DFT (r2SCAN) gives Pt₂YSi (space group Pnma) a volume of 17.4 Å³/atom.
DFT (r2SCAN) gives Sn₃GaSc₂ (space group I4₁/amd) a volume of 22.1 Å³/atom.
DFT (r2SCAN) predicts that Dy₃CS₂ (space group C2/m) has a volume of 19.6 Å³/atom.
DFT (r2SCAN) predicts that K₂BeF₄ (potassium tetrafluoroberyllate) (space group Pnma) has a volume of 14.3 Å³/atom. As measured, K2BeF4 (Pnma) has a volume of 14.41 Å³/atom (diffraction).
r²SCAN+U predicts that Ti₂CuO₅ (space group C2/c) has a volume of 10.6 Å³/atom.
DFT (r2SCAN) gives WNb₂Si₂ (space group P4/mbm) a volume of 15.3 Å³/atom.
r²SCAN+rVV10 predicts that Bi₃Ca (space group Pm3̄m) has a volume of 30.1 Å³/atom.
DFT (PBEsol) gives Re₂YSiC (space group Pnma) a volume of 15.4 Å³/atom.
r²SCAN+rVV10 predicts that γ-indium monoselenide (space group R3m) has a volume of 29.4 Å³/atom.
DFT (r2SCAN) gives AlTi₃N (space group Cmcm) a volume of 13.8 Å³/atom.
DFT (r2SCAN) predicts that Sn₂Zr₅C₃ (space group R3̄m) has a volume of 17.1 Å³/atom.
DFT (r2SCAN) gives Hg4BeS5 (space group I-4) a volume of 23.1 Å³/atom.
DFT (r2SCAN) gives GaTiCo₂ (space group Fm3̄m) a volume of 12.3 Å³/atom. In experiments on it, the volume is 12.47 Å³/atom (diffraction).
r²SCAN+rVV10 gives Zn₂La₄O (space group I4/mmm) a volume of 26.6 Å³/atom.
r²SCAN+U gives Sr2Ti3O8 (space group C2/m) a volume of 11.8 Å³/atom.
DFT (r2SCAN) predicts that MgTaRh2 (space group I4/mmm) has a volume of 15.2 Å³/atom.
r²SCAN+rVV10 gives Sc₃YO₆ (space group Ia3̄) a volume of 12.5 Å³/atom.
DFT (r2SCAN) gives MoTa₄C₄ (space group P3m1) a volume of 11.8 Å³/atom.
r²SCAN+rVV10 gives InCoSc₂ (space group P4/mmm) a volume of 18.9 Å³/atom.
DFT (r2SCAN) gives B33 TiNi (space group Cmcm) a volume of 13.5 Å³/atom. Measurements on TiNi (P21/m) find a volume of 13.64 Å³/atom (diffraction).
vdW-DF-cx gives anticotunnite sodium sulfide a volume of 21.6 Å³/atom. Measurements on Na2S (Fm-3m) find a volume of 23.39 Å³/atom (diffraction).
DFT (r2SCAN) gives ZnZr₃C (space group Cmcm) a volume of 17.8 Å³/atom.
DFT (r2SCAN) predicts that Al₂Si (space group Fm3̄m) has a volume of 18.2 Å³/atom.
DFT (r2SCAN) gives SnCu₆Ge (space group Pmm2) a volume of 13.2 Å³/atom.